Calculated properties

## Al8N2As4SbP (Fmm2)
MACE-MPA-0 (machine-learned potential) results
K0: 91 GPa

## orthorhombic scandium monosulphide (Immm, #71)
GGA-PBE results
volume: 18 Å³/atom
measured: ScS (Fm-3m): volume = 17.23 Å³/atom (diffraction)